Simulation summary

## YScCoRuGa2 [Pmc21]
DFT (r2SCAN) results
atomic volume: 17.6 Å³ per atom

## ThScCu4(100) [No. 216]
DFT (r2SCAN) results
electron work function: 3.54 eV

## Dy15Mg2I16Cl31 [P1]
hybrid DFT (HSE06) results
remark: 4f levels left out
computed band gap with SOC: 2.57 eV

## NiW4S8 [No. 186]
DFT (r2SCAN) results
density: 7.74 g cm⁻³
energy above the lowest-energy combination of other phases: 56 meV atom⁻¹
atomization energy per atom: 5.41 eV atom⁻¹

## BaLa2Ni6B6C3 [I4/mmm], (116) surface, no spin
DFT (r2SCAN) results
specific surface energy: 1.02 J m-2

## half-Heusler TaIrSn
hybrid DFT (HSE06) results
computed minimum direct band gap: 2.34 eV
computed band gap with SOC: 1.54 eV
density: 13.86 g cm⁻³
energy above the lowest-energy combination of other phases: -194 meV atom⁻¹
experimental value: smallest direct gap 2.4 eV (powder, diffuse reflectance), optical gap 2.4 eV (diffuse reflectance)

## BaSn3(0001) [No. 194]
r2SCAN+rVV10 results
specific surface energy: 0.50 J m-2

## CsSc2PaS4(0001) [No. 194]
DFT (r2SCAN) results
electron work function: 1.87 eV